Calculated properties

We ran HSE06 on GeHgSr2 (Fm-3m, no. 225) and found that its calculated min. direct gap is 0.42 eV. We ran phonons alone in r2SCAN, at 300 K on B6TiZr2 (P6/mmm, no. 191) and found that its r2SCAN electron mean free path at 300 K, including any spin-orbit correction is 40.2 nm and its intrinsic (phonon-limited) resistivity ρ at 300 K is 6.43 μΩ cm. When ZrNBr (R-3m) is calculated with r²SCAN, the calculated band gap Eg is 1.80 eV. When a (110) slab of CaCuO3 (Pnma, no. 62) is calculated with r²SCAN (remark: perhaps lowered by a distortion), the surface formation energy is 0.97 J/m^2. When a (0001) slab of Bi4PdTe3 (R3m, no. 160) is calculated with r2SCAN+rVV10, the surface formation energy is 0.26 J/m^2. We ran r²SCAN on GaMnN2 (Pna21, no. 33) and found that its calculated density is 5.51 g/cm^3, its signed distance to the hull of all other phases (positive above) is 198 meV atom⁻¹ and its cohesive energy (E_coh) is 4.33 eV per atom. When BeSb2Sn (I-42d, no. 122) is calculated with strained cells' levels (r2SCAN, without spin-orbit coupling), the conduction-band deformation potential is 1.0 eV. When Zr3ON3 (I-43m) (spin-orbit: if heavy) is calculated with r²SCAN, the logarithmic average phonon frequency ω_log in r2SCAN, including any spin-orbit correction is 31.0 meV, the intrinsic London penetration depth from r²SCAN, with any correction for spin-orbit coupling is 128 nm, the intrinsic coherence length ξ0 (r²SCAN, SOC-corrected where applicable) is 33 nm, the relative width of the superconducting gap distribution on the Fermi surface in r2SCAN, with any spin-orbit coupling correction is 22 % and the λep⟨(ħω)²⟩ in r²SCAN, including any correction for spin–orbit coupling is 1143 meV². When diboron tetrafluoride (P21/c, no. 14) is calculated with BSE on r2SCAN, the linear dichroism at the B 1s absorption edge is 19.10 Mb. When LaO4RbSi (P212121, no. 19) (temperature: 300, mass of: Rb, mass: 204.4) is calculated with Boltzmann equation in PET-MAD, on a structure that the potential relaxed and DFT didn't, with Rb's mass set to 204.4, the average κL at 300 K (MLIP, BTE, one element's mass modified) is 1.99 W/m-K, the lattice thermal conductivity along the most conductive direction at 300 K from the Boltzmann transport equation (machine-learned potential, atomic mass of one element changed) is 2.38 W/m-K, the lattice thermal conductivity along the least conductive direction at 300 K (BTE, machine-learned potential, atomic mass of one element changed) is 1.65 W/m-K, the ratio of κph along the most conductive direction to that along the least conductive at 300 K with one element assigned a different mass (Boltzmann transport, ML force field) is 1.44, the isotopically pure κ_lat at 300 K (orientational average, phonon BTE, machine-learned force field, mass substitution on one element) is 2.00 W/m-K and the MLIP-BTE average phonon linewidth normalized by frequency at 300 K with mass substitution on one element is 1.96 %. When lanthanum beryllate (C2/c, no. 15) is calculated with r²SCAN, the magnetic moment per atom is 0.00 μB per atom. We ran a Pourbaix diagram (r2SCAN+U, with tabulated energies of ions and oxides) on alpha-Fe2O3 (R-3c) (pH: 0, window: pH) and found that its aqueous decomposition free energy ΔG_pbx at 1.23 V and pH 0 is 0.15 eV per atom, its atomic fraction lost to dissolution or gas evolution at pH 0 and 1.23 V (excluding O and H) is 100 %, its PBR based on oxygen-containing solid products (pH 0, 1.23 V) is 0.0, its lowest pH at which it is stable in water at 1.23 V is 2.1 and its highest pH at which it is stable in water at 1.23 V is 14. When NaCuPt2O6 (Cmmm) is calculated with r2SCAN+U, the mean atomic volume is 11.3 Å3/atom. We ran HSE06 on AsKS2 (C2/c, no. 15) and found that its calculated min. direct gap is 3.01 eV. When As6CaSi4Zn2 (P312, no. 149) is calculated with PBEsol, the modulus of rigidity (G) is 27 GPa and the E is 73 GPa. We ran r²SCAN on Sc4Zr3O12 (P-1) and found that its mean atomic volume is 11.7 Å3/atom.